r²SCAN run on IrCo4Ni3 intermetallic (C2/m, no. 12) finished: lattice parameter a = 16.51 Å, cell length b = 2.544 Å, c = 4.304 Å, density = 11.12 g/cm3, mean nearest-neighbor separation = 2.478 Å, angle between the a and c axes of the conventional cell = 94.03 degrees
r²SCAN run on RhIn3 (P42/mnm), at 6 GPa finished: lattice parameter a = 6.932 Å, c = 6.982 Å, density = 8.857 g/cm3, mean nearest-neighbor separation = 2.617 Å, shortest In–X distance (X in the first shell) = 2.613 Å, distance from In to its farthest first-shell neighbor = 2.722 Å [expt.: RhIn3 (P42/mnm) at ambient pressure: a = 6.983, c = 7.111 Å (single crystal, single-crystal XRD)]
r²SCAN run on MoRu5 intermetallic (Cmmm, no. 65), under 6 GPa pressure finished: lattice parameter a = 3.789 Å, cell length b = 11.44 Å, c = 3.787 Å, density = 12.16 g/cm3, mean nearest-neighbor separation = 2.661 Å, shortest Ru–X distance (X in the first shell) = 2.649 Å
r²SCAN run on Al2O3 (Pna21) finished: lattice parameter a = 4.834 Å, cell length b = 8.307 Å, c = 8.931 Å, density = 3.777 g/cm3, mean nearest-neighbor separation = 1.797 Å [expt.: a = 4.834, b = 8.31, c = 8.935 Å (diffraction, on the paper's own axes), density 3.72 g/cm³ (κ)]
r²SCAN run on La3YLu2O9 (P3m1) finished: lattice parameter a = 3.779 Å, c = 17.83 Å, density = 7.527 g/cm3, mean nearest-neighbor separation = 2.320 Å, shortest Lu–X distance (X in the first shell) = 2.171 Å, distance from Lu to its farthest first-shell neighbor = 2.231 Å
r2SCAN+rVV10 run on GaAl5N5Sb (P3m1), +2.25% biaxial strain in the (0001) plane finished: lattice parameter a = 3.170 Å, c = 18.65 Å, density = 4.055 g/cm3, mean nearest-neighbor separation = 1.990 Å, shortest Sb–X distance (X in the first shell) = 2.769 Å, distance from Sb to its farthest first-shell neighbor = 3.170 Å
HSE06 run on Cd2FeHgTe4 (Pmm2), +1.5% uniaxial strain along [010] finished: lattice parameter a = 4.599 Å, cell length b = 9.312 Å, c = 6.358 Å, density = 6.047 g/cm3, mean nearest-neighbor separation = 2.772 Å, shortest Hg–X distance (X in the first shell) = 2.839 Å
PBEsol run on V3Rh3Co2 (Immm) finished: lattice parameter a = 3.556 Å, cell length b = 3.705 Å, c = 15.01 Å, density = 9.731 g/cm3, mean nearest-neighbor separation = 2.490 Å, shortest Co–X distance (X in the first shell) = 2.418 Å
r²SCAN run on LaAlO (lanthanum aluminum oxide) (P4/nmm, no. 129), (001) in-plane biaxial strain of +1% finished: lattice parameter a = 4.033 Å, c = 8.442 Å, density = 4.398 g/cm3, mean nearest-neighbor separation = 2.566 Å, shortest Al–X distance (X in the first shell) = 2.983 Å, distance from Al to its farthest first-shell neighbor = 2.983 Å
r2SCAN+D3(BJ) run on TiPtS2Se2 (P-3m1, no. 164) finished: lattice parameter a = 3.561 Å, c = 22.19 Å, density = 6.337 g/cm3, mean nearest-neighbor separation = 2.452 Å
r²SCAN run on ZrPdSi (zirconium palladium silicide) (Pnma, no. 62) finished: lattice parameter a = 6.635 Å, cell length b = 3.900 Å, c = 7.612 Å, density = 7.612 g/cm3, mean nearest-neighbor separation = 2.577 Å, shortest Si–X distance (X in the first shell) = 2.485 Å [expt.: a = 6.59, b = 3.89, c = 7.57 Å (quoted from experiment, on the paper's own axes)]
rVV10 run on C12H10P2Te2 (P1), at 4 GPa finished: lattice parameter a = 4.016 Å, cell length b = 9.040 Å, c = 9.194 Å, density = 2.741 g/cm3, mean nearest-neighbor separation = 1.303 Å, shortest Te–X distance (X in the first shell) = 2.129 Å
PBEsol run on Mo15Co (Pm-3m), -0.75% uniaxial strain along [111] finished: lattice parameter a = 6.220 Å, density = 10.34 g/cm3, mean nearest-neighbor separation = 2.675 Å, shortest Co–X distance (X in the first shell) = 2.676 Å, distance from Co to its farthest first-shell neighbor = 2.700 Å, mean transverse strain ε_trans = 0.244 %
r²SCAN run on Pb4SSe2Te (F222, no. 22), (110) in-plane biaxial strain of +1.5% finished: lattice parameter a = 8.958 Å, cell length b = 8.729 Å, c = 12.63 Å, density = 7.712 g/cm3, mean nearest-neighbor separation = 3.069 Å, shortest S–X distance (X in the first shell) = 3.045 Å
r²SCAN run on Mg2Cd8S6TeSe3 (Pm), at 6 GPa finished: lattice parameter a = 7.112 Å, cell length b = 4.123 Å, c = 16.91 Å, density = 5.085 g/cm3, mean nearest-neighbor separation = 2.487 Å, shortest Se–X distance (X in the first shell) = 2.463 Å
HSE06+D3 run on Si2HCl5 (P21/c), +1.2% uniaxial strain along [001] finished: lattice parameter a = 7.409 Å, cell length b = 12.70 Å, c = 10.28 Å, density = 1.692 g/cm3, mean nearest-neighbor separation = 1.893 Å, shortest Cl–X distance (X in the first shell) = 2.031 Å
r²SCAN run on K2IrF6 (potassium hexafluoroiridate(IV)) (P-3m1, no. 164) finished: lattice parameter a = 5.775 Å, c = 4.535 Å, density = 4.873 g/cm3, mean nearest-neighbor separation = 2.136 Å [expt.: a = 5.8, c = 4.63 Å (hexagonal, X-ray powder diffraction)]
r²SCAN run on Ir5Al6 (Immm) finished: lattice parameter a = 4.232 Å, cell length b = 5.846 Å, c = 12.69 Å, density = 11.88 g/cm3, mean nearest-neighbor separation = 2.554 Å
r²SCAN run on Mo2Si (molybdenum silicide) (P-31m, no. 162) finished: lattice parameter a = 5.864 Å, c = 5.325 Å, density = 6.912 g/cm3, mean nearest-neighbor separation = 2.409 Å, shortest Si–X distance (X in the first shell) = 2.468 Å, distance from Si to its farthest first-shell neighbor = 2.481 Å
r²SCAN run on Ti6RuTeSe (P-6, no. 174) finished: lattice parameter a = 7.193 Å, c = 3.400 Å, density = 6.484 g/cm3, mean nearest-neighbor separation = 2.599 Å
r²SCAN run on Sr2BiI (R-3m) finished: lattice parameter a = 4.918 Å, c = 23.68 Å, density = 5.132 g/cm3, mean nearest-neighbor separation = 3.384 Å
r²SCAN run on Ba3FeSn2O9 (barium iron tin oxide) (P-3m1, no. 164), under 2.5 GPa pressure finished: lattice parameter a = 5.731 Å, c = 7.031 Å, density = 7.052 g/cm3, mean nearest-neighbor separation = 2.166 Å, shortest O–X distance (X in the first shell) = 1.962 Å, distance from O to its farthest first-shell neighbor = 2.075 Å
r²SCAN run on Na2NiO2 (sodium nickel oxide) (Immm, no. 71), (100) in-plane biaxial strain of -0.5% finished: lattice parameter a = 2.836 Å, cell length b = 4.511 Å, c = 9.393 Å, density = 3.778 g/cm3, mean nearest-neighbor separation = 2.045 Å, shortest Na–X distance (X in the first shell) = 2.288 Å
r²SCAN run on Sb (elemental antimony) (Im-3m, no. 229), under 2 GPa pressure finished: lattice parameter a = 3.737 Å, density = 7.746 g/cm3, mean nearest-neighbor separation = 3.237 Å, shortest Sb–X distance (X in the first shell) = 3.237 Å, distance from Sb to its farthest first-shell neighbor = 3.237 Å, (V − V0)/V0 = -2.798 % [expt.: Sb (α, R-3m) at ambient pressure: density 6697 kg/m³ (298 K)]
r2SCAN+D3(BJ) run on C4H4TlI3N2 (P-1, no. 2) finished: lattice parameter a = 7.412 Å, cell length b = 9.523 Å, c = 9.615 Å, density = 3.803 g/cm3, mean nearest-neighbor separation = 1.571 Å, shortest N–X distance (X in the first shell) = 1.330 Å
r²SCAN run on Cu10AlIn intermetallic (P-62m, no. 189) finished: lattice parameter a = 4.509 Å, c = 8.503 Å, density = 8.620 g/cm3, mean nearest-neighbor separation = 2.557 Å, shortest Cu–X distance (X in the first shell) = 2.537 Å, distance from Cu to its farthest first-shell neighbor = 2.682 Å
r²SCAN run on Sc2Sb2Se3Te3 (Imm2) finished: lattice parameter a = 3.868 Å, cell length b = 5.540 Å, c = 26.41 Å, density = 5.592 g/cm3, mean nearest-neighbor separation = 2.803 Å
r²SCAN run on Nb2AsP (Cm, no. 8), -1.5% uniaxial strain parallel to [001] finished: lattice parameter a = 12.14 Å, cell length b = 3.420 Å, c = 10.02 Å, density = 7.274 g/cm3, mean nearest-neighbor separation = 2.554 Å, shortest As–X distance (X in the first shell) = 2.584 Å
r²SCAN run on bcc molybdenum, (111) in-plane biaxial strain of -2.25% finished: lattice parameter a = 3.134 Å, density = 10.37 g/cm3, mean nearest-neighbor separation = 2.684 Å, shortest Mo–X distance (X in the first shell) = 2.684 Å, distance from Mo to its farthest first-shell neighbor = 2.800 Å, εzz (z normal to the (111) plane) = 2.546 % [expt.: unstrained Mo (Im-3m): a = 3.147 Å (powder, 298 K, X-ray diffraction); unstrained Mo (bcc, Im-3m): density 10.2 g/cm³ (298 K)]
r²SCAN run on CsLaSn2O6 (cesium lanthanum tin oxide) (P4/mmm, no. 123) finished: lattice parameter a = 4.123 Å, c = 8.222 Å, density = 7.190 g/cm3, mean nearest-neighbor separation = 2.217 Å, shortest Sn–X distance (X in the first shell) = 2.051 Å, distance from Sn to its farthest first-shell neighbor = 2.085 Å
PBEsol run on Ge2N2O (Imm2, no. 44) finished: lattice parameter a = 3.070 Å, cell length b = 9.232 Å, c = 4.878 Å, density = 4.546 g/cm3, mean nearest-neighbor separation = 1.793 Å, shortest O–X distance (X in the first shell) = 1.767 Å
HSE06+D3 run on SnIBr2 (C2/m, no. 12), (001) in-plane biaxial strain of -1% finished: lattice parameter a = 7.345 Å, cell length b = 12.26 Å, c = 8.720 Å, density = 3.645 g/cm3, mean nearest-neighbor separation = 2.516 Å, shortest Br–X distance (X in the first shell) = 2.469 Å